Calculated properties

## Tl2Rh2US6 in C2/m
DFT-r2SCAN results
avg. Bader charge (Tl): 0.62 e
avg. Bader charge (Rh): 0.58 e
avg. Bader charge (U): 2.08 e
avg. Bader charge (S): -0.75 e

## LiAgPd2F6 in No. 146
DFT-r2SCAN results
average electron effective mass: 4.00 m₀

## CaCd3Cl8 in No. 166
r2SCAN+rVV10 results
energy above the ground-state hull: 16 meV per atom
atomisation energy per atom: 3.15 eV/atom
density: 3.61 g/cm^3

## MgPd6Cu5 in Immm
DFT-r2SCAN results
interband contribution to ε_2 at 3 eV: 9.5
interband contribution to ε_2 at 5 eV: 5.8

## osmium(VII) oxide pentafluoride (OsOF5) in No. 62
r2SCAN+rVV10 results
mean atomic volume: 13.1 Å^3/atom
observed: volume = 14.82 Å³/atom (diffraction)

## Y2CSb in No. 194
DFT-r2SCAN results
G: 46.7 GPa
modulus of elasticity in tension: 120 GPa
Poisson's ratio σ: 0.28
density: 5.84 g/cm^3
incompressibility K: 89.7 GPa
universal anisotropy index A^U: 0.17

## Pd2ZnAl in No. 123
DFT-r2SCAN results
remark: metallic, and in good metals electrons carry most of the heat
K/G: 3.84
speed of longitudinal sound waves: 4.94 km/s
transverse speed of sound: 2.17 km/s
mean sound speed: 2.45 km/s
Θ_D: 303 K
minimal lattice thermal conductivity (k_min): 0.89 W/m·K

## Fr2MoI6 in Fm-3m
r2SCAN+U+rVV10 results
DOS(E_F): 1.26 per eV per atom